- LaSbTe (Pnma): DFT-r2SCAN ΔE for Te(s) release 1.39 eV atom⁻¹
- NaCuSiS3 (P21): r2SCAN+rVV10 net magnetic moment μ 0.00 Bohr magnetons per atom
- CsKZrF6 (F-43m): DFT-r2SCAN E_form -3.66 eV atom⁻¹
- Ca3Zn4Si2 (Imm2): DFT-r2SCAN volume 19.9 Å3/atom
- K2MnSe2 (Ibam): r2SCAN+rVV10 maximum local magnetic moment 4.16 μB, μ_0M_s 0.00 T, lowest energy among non-FM spin configurations, referenced to FM -170 meV per magnetic atom
- NbSiAs (P4/nmm): DFT-PBE ρ 6.64 g cm⁻³, energy above the lowest-energy combination of other phases -54 meV per atom, E_coh 5.44 eV atom⁻¹, total DOS at the Fermi energy 0.20 per eV per atom
- GdSeCl (Pmmn): r2SCAN+rVV10 E_form -2.36 eV atom⁻¹
- LiMnAs (P4/nmm), transition: Néel: r2SCAN+rVV10 fit to orders, Monte Carlo Néel temperature T_N from a fit to the energies of magnetic orderings 508 K [observed: Néel temperature = 374 K]
- Pb2AlAsO6 (R3): r2SCAN+rVV10 ρ 6.88 g cm⁻³, energy above the lowest-energy combination of other phases 47 meV per atom, E_coh 4.91 eV atom⁻¹
- Ca2MnRuO6 (P21/c): DFT-r2SCAN net magnetic moment μ 0.10 Bohr magnetons per atom
- YSc2Si2 (Pmc21): DFT-r2SCAN ρ 3.74 g cm⁻³, energy above the lowest-energy combination of other phases 53 meV per atom, E_coh 5.09 eV atom⁻¹, total DOS at the Fermi energy 0.62 per eV per atom
- MnNb2O6 (R3): r2SCAN+U maximum local magnetic moment 4.16 μB, μ_0M_s 0.00 T, lowest energy among non-FM spin configurations, referenced to FM -8 meV per magnetic atom
- pyrite-type platinum dibismuthide: DFT-r2SCAN volume 25.9 Å3/atom [observed: volume = 25.08 Å³/atom (diffraction)]
- Na3RhH4 (I4/mmm): DFT-r2SCAN net magnetic moment μ 0.00 Bohr magnetons per atom
- Ti7In (P-6m2): DFT-r2SCAN volume 17.7 Å3/atom
- thorium monotelluride (P63/mmc): DFT-r2SCAN E_form -1.17 eV atom⁻¹
- beryllium carbonate (Pma2), start: r²SCAN: GW (G0W0 from r2SCAN) theoretical energy gap 9.97 eV
- BaInGa (P63mc): DFT-r2SCAN net magnetic moment μ 0.00 Bohr magnetons per atom
- TlReOCl5 (C2): r2SCAN+rVV10 ρ 5.05 g cm⁻³, E_coh 3.59 eV atom⁻¹
- potassium triselenide (Cmc21): r2SCAN+rVV10 net magnetic moment μ 0.00 Bohr magnetons per atom
- orthorhombic silver difluoride: r2SCANh maximum local magnetic moment 0.57 μB, μ_0M_s 0.00 T, lowest energy among non-FM spin configurations, referenced to FM -42 meV per magnetic atom [observed: ordered moment = 0.66 μB (orthorhombic, for Ag, 4.2 K)]
- Na4Ag2S3 (C2): DFT-r2SCAN volume 23.1 Å3/atom
- Bi2Sn2Se2S3 (P-3m1): r2SCAN+rVV10 E_form -0.44 eV atom⁻¹
- K2B3O4F(BF4)2 (P1): DFT-PBE ρ 2.05 g cm⁻³, energy above the lowest-energy combination of other phases 18 meV per atom, E_coh 5.57 eV atom⁻¹
- Rh8Pd4Te5 (I4/m): DFT-r2SCAN incompressibility 167 GPa
- ordered Cs0.5Li0.5Au (Pmmn): DFT-r2SCAN ρ 6.85 g cm⁻³, energy above the lowest-energy combination of other phases 197 meV per atom, E_coh 2.53 eV atom⁻¹
- Fe4Ni4C (I4/mmm): DFT-r2SCAN E_form 0.05 eV atom⁻¹
- Ta3Ni5 (P4/mmm): DFT-PBE net magnetic moment μ 0.05 Bohr magnetons per atom
- LuFe4B2 (Cmmm): a learned potential, which relaxed it where DFT didn't equilibrium volume predicted by a machine-learned interatomic potential 10.68 Å3/atom, formation energy E_f from a purely MLIP-based relaxation -0.219 eV atom⁻¹, ML-potential energy above competing phases at the potential's own optimised structure 107 meV per atom
- ordered Na0.5Li0.5CO2 (P1): DFT-HSE06 E_form -1.60 eV atom⁻¹
- NaAuTe (P63/mmc): HSEsol net magnetic moment μ 0.00 Bohr magnetons per atom
- ordered Zr0.5Ti0.5S2 (P2/m): a calculation of effective masses (r2SCAN on HSE06+D3's structure, without spin-orbit coupling) energy separation between the VBM and the opposite-spin valence band edge 0.00 eV